Calculated properties

yttrium bismuth selenide (YBiSe$_3$) (space group Pnma, orthorhombic) | r²SCAN+rVV10 | volume: 26 Å³/atom
cesium silver chloride (CsAgCl$_3$) (space group I4/mmm, tetragonal) | GGA-PBE | volume: 30 Å³/atom; vs measured: volume 28.23 Å³/atom (diffraction)
ThMnNiGe2 (space group I-4m2) | GGA-PBE | volume: 18 Å³/atom
sodium niobium oxide (NaNbO$_2$) (space group P6$_3$/mmc, hexagonal) | r²SCANh | volume: 11 Å³/atom; vs measured: volume 11.01 Å³/atom (diffraction)